Simulation summary

With AM05, we obtain for monoclinic Sm2Mn3Sb4S12 (space group C2/m, monoclinic) (remark: 4f levels left out) a calculated band gap of 0.66 eV. Experimentally, it has an optical gap of 1.5 eV.

Calculations on orthorhombic SmBiW2O9 (space group Pnma, orthorhombic) with r²SCAN (remark: 4f levels left out) yield a calculated band gap of 3.50 eV.

Calculations on monoclinic NbS2Cl2 (space group C2/m, monoclinic) (based on the r²SCAN-rVV10 crystal structure) with B3LYP (remark: it relaxed far from the starting structure) yield a calculated band gap of 2.82 eV. When NbS2Cl2 (C2/m) is measured, the band gap is 1.89 eV (single crystal, 298 K, indirect, optical absorption).

With CAM-B3LYP, we obtain for trigonal Zn3In2S6 (space group P3m1, trigonal) (based on the r²SCAN-rVV10 crystal structure) a calculated band gap of 3.06 eV. When it is measured, the optical gap is 2.74 eV (extrapolated as for an indirect gap, at room temperature, by diffuse reflectance, on a powder).